DFT-PBEsol predicts that cubic MnPdNiIn in No. 216 has a total magnetic moment per atom of 1.05 μB/atom. As measured, unstrained Cu (Fm-3m) has a band gap of 0 eV (a metal, no gap). DFT-PBEsol predicts that Cu in Fm-3m (+0.8% biaxial strain in the (001) plane) has a calculated energy band gap of 0.00 eV. PBE+D3(BJ) gives Al2AsP in P-4m2 (-1.5% uniaxial strain along [110], other dimensions held) a calculated energy band gap of 1.17 eV. Measurements on unstrained ZrO2 (P42/nmc) find a = 3.596, c = 5.177 Å (diffraction). Measurements on unstrained ZrO2 (tetragonal, P42/nmc) find a density of 6.1 g/cm³ (high-temperature form). DFT-PBEsol gives tetragonal zirconia (-2.4% equibiaxial strain in (001)) an a-axis lattice constant of 3.501 Å, a c-axis lattice parameter of 5.237 Å, a density of 6.376 g cm⁻³, a nearest-neighbor distance averaged over all atoms of 2.054 Å, a shortest O–neighbor distance in the first coordination shell of 2.054 Å and a longest O–neighbour distance in the first coordination sphere of 2.054 Å. DFT-PBEsol gives rock salt gallium nitride an E − E_WZ of 438.6 meV per atom. DFT-r2SCAN gives monoclinic ordered Mg0.5Zn0.5O in No. 8 (-1.2% strain applied along the [010] axis) an a-axis lattice constant of 10.68 Å, a cell parameter along the b axis of 3.194 Å, a c-axis lattice parameter of 9.172 Å, a density of 4.289 g cm⁻³, a nearest-neighbor distance averaged over all atoms of 1.964 Å and a shortest Zn–neighbor distance in the first coordination shell of 1.974 Å. DFT-PBEsol gives ScPt in Pm-3m (on the lattice of ScRu) a nearest-neighbor distance averaged over all atoms of 2.745 Å and a mean Pt-site bond distance (CN = 8) of 2.745 Å. PET-MAD-S 1.6 (machine-learned potential) gives cubic Si5C3 in No. 215 (in the unit cell of Ge5C3) (remark: without LO-TO splitting) an ω_max(Γ) of 630 cm^-1. SevenNet-0+D3(BJ) (machine-learned potential) gives monoclinic ordered CuGa0.5Al0.5O2 in No. 12 a bulk modulus B of 170 GPa. DFT-PBEsol predicts that trigonal K3Sb2Cl9 in No. 150 (-3% equibiaxial strain in (0001)) has an average volume per atom of 30.8 Å^3/atom. rSCAN predicts that hexagonal zinc selenide in No. 194 has a DOS near E_F (about ±0.2 eV) of 0.038 states/eV per atom. DFT-PBEsol predicts that trigonal CoNiCu2 in No. 156 (-2.4% equibiaxial strain in (0001)) has an a-axis lattice constant of 2.421 Å, a c-axis lattice parameter of 16.61 Å, a density of 9.642 g cm⁻³, a nearest-neighbor distance averaged over all atoms of 2.417 Å, a shortest Cu–neighbor distance in the first coordination shell of 2.421 Å and a longest Cu–neighbour distance in the first coordination sphere of 2.554 Å. SevenNet-0 (machine-learned potential) predicts that Zn4S3Te in Cm (-3% biaxial strain in the (001) plane) has an average volume per atom of 21.8 Å^3/atom. In experiments on RuAl (Pm-3m), the volume is 13.39 Å³/atom (diffraction). MACE-MPA-0 (machine-learned potential) predicts that B2 ruthenium aluminide has an average volume per atom of 13.6 Å^3/atom. DFT-PBEsol gives rhombohedral silver in No. 166 (remark: without LO-TO splitting) an ω_max(Γ) of 152 cm^-1. DFT-PBE gives rhombohedral Au5Ag2 in No. 166 (+1.5% biaxial strain parallel to (0001), zero out-of-plane strain) a nearest-neighbor distance averaged over all atoms of 2.954 Å, a shortest Au–neighbor distance in the first coordination shell of 2.947 Å and a longest Au–neighbour distance in the first coordination sphere of 2.984 Å. PET-OMat-S (machine-learned potential) gives orthorhombic TaTi2RuO8 in No. 47 a minimum optical phonon frequency ω_min at the Γ point (imaginary modes negative) of -179.1 cm^-1. DFT-PBE predicts that orthorhombic ZrTaGe2 in No. 25 (in the unit cell of TiTaGe2) has a DOS near E_F (about ±0.2 eV) of 0.447 states/eV per atom and a ⟨v_F⟩ of 5.883 10⁵ m/s. PW91 gives trigonal ordered Cs0.5Li1.5S in No. 164 (+2% equibiaxial strain in (0001)) a m_e* of 0.44 m_0. DFT-PBE gives triclinic LaMnCrIr2As12 in No. 2 a total magnetic moment per atom of 0.12 μB/atom. DFT-PBE gives rhombohedral ScGaO3 in No. 161 a harmonic mean of the directional hole effective masses of 2.026 m_0. In experiments on unstrained MgSiN2 (wurtzite-type superstructure, orthorhombic, Pna21), the band gap is 5.6 eV (powder, X-ray absorption and emission spectroscopy). DFT (LDA) predicts that orthorhombic magnesium silicon nitride (shear strain of +2.25% between the [010] and [001] directions) has a calculated energy band gap of 4.26 eV. PBE+U gives cubic Eu3Ni4Al4 in No. 217 an a-axis lattice constant of 7.535 Å. When Ba0.5Sr0.5TiO3 (alloy, Pm-3m) is measured, the optical gap is 3.2 eV (film, spin-coated at 8000 rpm on Si, annealed at 850 C, Tauc plot from reflectance). DFT (LDA) predicts that tetragonal ordered Ba0.5Sr0.5TiO3 in No. 107 (shear strain of +4.5% between the [001] and [100] directions) has a calculated energy band gap of 1.79 eV.